r²SCAN+rVV10 predicts that Tl5 Y3 (Cmcm, No. 63) has an average volume per atom of 26 Å³ per atom.
HSE06 gives Li1 Rb1 Te1 (P6_3/mmc, No. 194) an average volume per atom of 34 Å³ per atom.
r2SCAN predicts that KAlH4 (P3) has an average volume per atom of 17 Å³ per atom. When KAlH4 (I41/a) is measured, the volume is 15.62 Å³/atom (diffraction).
r²SCAN+rVV10 gives Cr1 Na1 Se6 Sn2 (P-31m, No. 162) an average volume per atom of 27 Å³ per atom.
rev-vdW-DF2 gives Al1 Br4 I1 (C2, No. 5) an average volume per atom of 35 Å³ per atom.
r2SCAN predicts that Ir1 Pt5 Ta1 Ti1 (P4/mmm, No. 123) has an average volume per atom of 15 Å³ per atom.
r2SCAN predicts that F1 I1 Sr1 (Pnma, No. 62) has an average volume per atom of 28 Å³ per atom.
r²SCAN+rVV10 predicts that Th2BrCl3 (P3m1) has an average volume per atom of 27 Å³ per atom.